Compound  Space group  experiment  Theory  Cell volume per atom [Å3/atom]
SmCrO$_3$  #62  SmCrO3 (Pm-3m): volume = 11.50 Å³/atom (diffraction)  HSE06+D3  11.0
Ti3SiC2  P63/mmc  volume = 12.06 Å³/atom (diffraction)  GGA-PBE  12.1